Computed values

* orthorhombic VHf₃Si₈ (C222): PET-OMat-S (machine-learned potential) shear modulus (Hill average) 95.33 GPa, Young's modulus (Hill average) 233.6 GPa, Poisson's ratio (Hill average) 0.225, longitudinal speed of sound in a polycrystal 6.066 km/s, transverse speed of sound in a polycrystal 3.612 km/s, elastic Debye temperature 478.9 K
* rocksalt yttrium monosulphide (Fm3̄m): PET-OMAD-S (machine-learned potential) shear modulus (Hill average) 40.73 GPa, Young's modulus (Hill average) 107.1 GPa, elastic constant C11 244.8 GPa, elastic constant C12 21.95 GPa, elastic constant C44 17.50 GPa, Poisson's ratio (Hill average) 0.315; vs experiment: shear modulus 48.9 GPa (from the elastic constants, on a single crystal), Young's modulus 125.5 GPa (single crystal, isotropic average of ultrasonic single-crystal elastic constants), C11 250 GPa, C12 20 GPa, C44 30 GPa, Poisson's ratio 0.284 (single crystal, isotropic average of ultrasonic single-crystal elastic constants)
* rhombohedral Al₂BiScO₆ (R3): PET-OMat-S (machine-learned potential) shear modulus (Hill average) 89.49 GPa, Young's modulus (Hill average) 226.1 GPa, elastic constant C11 330.6 GPa, elastic constant C12 136.9 GPa, elastic constant C13 72.82 GPa, elastic constant C33 241.7 GPa
* trigonal AlGa₂In₃As₆ (P3m1): PET-OMat-S+D3(BJ) (machine-learned potential) shear modulus (Hill average) 29.05 GPa, Young's modulus (Hill average) 74.98 GPa, elastic constant C11 99.69 GPa, elastic constant C12 43.16 GPa, elastic constant C13 32.57 GPa, elastic constant C33 121.9 GPa
* Mg2Si (Fm-3m): PBE+D3 shear modulus (Hill average) 47.91 GPa, Young's modulus (Hill average) 112.2 GPa, elastic constant C11 120.2 GPa, elastic constant C12 25.19 GPa, elastic constant C44 48.17 GPa; vs experiment: shear modulus 47.6 GPa (single crystal, isotropic average of measured single-crystal elastic constants), Young's modulus 120 GPa (antifluorite), C11 121 GPa (300 K), C12 22 GPa, C44 46.4 GPa (300 K)
* Ti2AlCu (P4mm): EAM (force field) shear modulus (Hill average) 24.12 GPa, Young's modulus (Hill average) 64.63 GPa, elastic constant C11 126.5 GPa, elastic constant C12 43.47 GPa, elastic constant C13 66.70 GPa, elastic constant C33 61.86 GPa
* rhombohedral zinc germanium dinitride (R3̄m): PET-OMAD-S (machine-learned potential) shear modulus (Hill average) 103.4 GPa, Young's modulus (Hill average) 266.8 GPa, elastic constant C11 455.0 GPa, elastic constant C12 124.6 GPa, elastic constant C13 80.59 GPa, elastic constant C33 433.7 GPa
* triclinic ZrHfGeSiO₈ (P1̄): PET-MAD-S 1.6 (machine-learned potential) shear modulus (Hill average) 132.1 GPa, Young's modulus (Hill average) 335.3 GPa, Poisson's ratio (Hill average) 0.270, longitudinal speed of sound in a polycrystal 8.014 km/s, transverse speed of sound in a polycrystal 4.501 km/s, elastic Debye temperature 679.2 K